crystal & symmetry & system & lab value & theory & remark & result \\
\hline
Hg2SiO4 & Fddd & sheet, 2 layers & - & DFT (LDA) & - & electron affinity 4.35 eV \\
La2NiO4 & Fmmm & - & La2NiO4 (phase not stated): ordered moment = 1.68 μB (for Ni, neutron diffraction) & revPBE & - & DOS within ~0.4 eV of E$_{F}$ 0.384 states/eV per atom; near-E$_{F}$ spin polarization -68.47 %; maximum site-projected spin moment 1.003 μB \\
ε-AuSn$_{2}$ & - & - & - & DFT-PBE & - & DOS within ~0.4 eV of E$_{F}$ 0.348 states/eV per atom \\
GeSi$_{3}$O$_{8}$ & No. 65 & neutral interstitial Li atom, 24-atom host supercell, chemical potentials taken from the elemental phases & - & DFT-r2SCAN & - & defect formation energy 3.08 eV \\
CoPtSi$_{2}$ & No. 4 & - & - & MACE-MPA-0 (machine-learned potential) & without LO-TO splitting & top zone-centre optical mode 341 cm-1 \\
YInCl2 & R3m & - & - & DFT (LDA) & - & DOS within ~0.2 eV of E$_{F}$ 1.019 states/eV per atom; ⟨v$_{F}$⟩ 1.684 10⁵ m/s \\
CuAl$_{5}$ & No. 10 & (001) surface, 13.3 Å thick layer & - & DFT (LDA) & - & work function 4.31 eV \\
ScInN2 & C2 & - & - & DFT-PBE & - & lattice parameter a 5.670 Å; unit-cell parameter b 9.760 Å; c 5.670 Å \\
CrFeB$_{8}$ & No. 10 & - & - & DFT-r2SCAN & doubtful: it includes the strain energy of another functional's geometry & formation enthalpy -0.17 eV per atom \\
ZnSiN$_{2}$ (zinc silicon nitride) & No. 160 & S incorporated on the N sublattice (next to 1 Si), 1-in-14 replacement & - & DFT-PBE & - & lattice parameter a 3.138 Å; c 15.86 Å; average distance from the dopant site to its nearest neighbor 2.108 Å; ΔV/V (per-atom volumes) 4.559 % \\
CoMoS$_{2}$Se$_{2}$ & No. 8 & ultrathin sheet, thickness 1 layer & - & r2SCAN+rVV10 & - & DOS within ~0.2 eV of E$_{F}$ 0.366 states/eV per atom; near-E$_{F}$ spin polarization 99.18 %; maximum site-projected spin moment 1.140 μB \\
galena (PbS) & Fm-3m & - & volume = 26.15 Å³/atom (diffraction) & DFT-PBEsol & - & average volume per atom 25.7 Å³ per atom \\